delafossite ScCuO2 in R-3m, rhombohedral, Au(Cu) defect, with 12.5% gold / B1WC / theoretical widest band gap in the vicinity of the Fermi level: 3.440 eV / theoretical energy of the lowest unoccupied state relative to the highest occupied state: 3.440 eV [measured: undoped ScCuO2 (3-layer polytype, R-3m): optical gap 3.88 eV (powder, UV-vis absorption spectra)]
Zn7S4Se3 in Cm, monoclinic, V(Se)^× defect (site 2 of 3), 28 atoms/cell / DD-r²SCANH / theoretical widest band gap in the vicinity of the Fermi level: 2.444 eV / theoretical energy of the lowest unoccupied state relative to the highest occupied state: 2.444 eV